First-principles data

formula; space group; system; method; remark; calculated band gap [eV]; experiment
AuInO2; P63/mmc; +2.4% strain along [11-20], no Poisson relaxation; LDA; -; 0.00; -
Sn4S2TeSe; Pm; in the Ge4S2TeSe lattice; r2SCAN; -; 0.00; -
ordered In0.5Ga0.5Se; -; 2D sheet, ε_yy = +1.6%, other strain components zero, y in-plane and ⊥ shortest lattice vector; HSE06+D3(BJ); doubtful: the step to a band edge, which was taken from another method's bands, may not hold here; 2.06; -
TiNiGe; Pnma; +2.4% biaxial strain in the (010) plane, other dimensions held; BLYP; -; 0.00; -
GaNbSe4; P2/m; +1.6% biaxial strain in the (100) plane, other dimensions held; PBEsol; -; 0.00; -
Cu6MnO8; R-3m; -; PBE; doubtful; 0.00; -
Bi2FeAlO6; C2/m; -; HSE06; -; 0.00; -
boron nitride; Fmm2; +2.4% isotropic strain within the (010) plane; GW (G0W0@PBE); -; 4.73; unstrained BN (hexagonal, P63/mmc): band gap 5.97 eV (single crystal)
YNbSi4; I4/mmm; -; AM05; -; 0.00; -
LaLuAl2O6; Pm; -; HSE06@PBE; -; 3.85; -
Co2Ni2TiGe; P3m1; at 5 GPa; SCAN; -; 0.00; -
MnRu4; R-3m; -; LDA; -; 0.00; -
fluorite hafnium oxide; -; -; HSE06@PBE; -; 5.57; HfO2 (phase not stated): band gap 6.0 eV
gallium phosphide; -; -; r2SCAN; -; 1.90; band gap 2.26 eV (300 K)
beta-silicon nitride; -; +2% biaxial strain in (0001), no Poisson relaxation; HSE06@PBE; -; 5.69; unstrained Si3N4 (amorphous): band gap 5.0 eV (298 K)
ordered Ge0.5Si0.5C; P3m1; +2% isotropic strain within the (0001) plane; GW (G0W0@PBEsol); -; 2.47; -
LaHO2; P21/m; -4.5% biaxial strain in (001), no Poisson relaxation; PBE+D3; -; 4.29; -
Cu2InGaO4; P2/m; -; PBE0; -; 2.73; -
TiTaC2; R-3m; +3% biaxial strain in (0001), no Poisson relaxation; PBE; -; 0.00; -
ZrRu6Si6; P6/mmm; in the ZrCo6Si6 lattice; r2SCAN; -; 0.00; -
Cd4Mg2S3Se3; P3m1; -; revTPSS; -; 1.29; -
cubic SrTiO3; Pm-3m; +0.8% biaxial strain in the (001) plane; PBE0; -; 4.03; unstrained SrTiO3 (Pm-3m): band gap 3.2 eV (bulk)
osmium diselenide; Pnnm; -; HSE03; -; 0.83; -
PbZnSnSe4; I-4; -; r2SCAN; -; 0.86; -
Ca2CuO2Br2; -; sheet, +0.8% biaxial strain in its plane; PBE; -; 0.00; -
ordered GeS0.5Te0.5; P4/mmm; at 1.5 GPa; r2SCAN; -; 0.00; -
NbMoN2; Pmm2; -; rSCAN; -; 0.00; -
TaNbSeSTe2; P3m1; -; r2SCAN+D3(BJ); -; 0.00; -
Ba2BiTaO6; R-3; +1.6% isotropic strain within the (10-10) plane; HSE06@PBE; doubtful: the cells may differ in a second way, such as a distortion that only some of them made, so their differences needn't come from the stated change; 3.55; Ba2BiTaO6 (R-3): band gap 3.2 eV (film, 40 nm, optical absorption)
TaVO5; P2/m; in the TaNbO5 lattice; PBEsol+U; doubtful: the gap is so narrow that the bands may be crossed or inverted; 0.14; -
ordered Si2.5Ge0.5N4; Pm; -; HSE06@PBE; -; 5.50; -
OsMnO4; Cmmm; -; rSCAN; doubtful; 0.00; -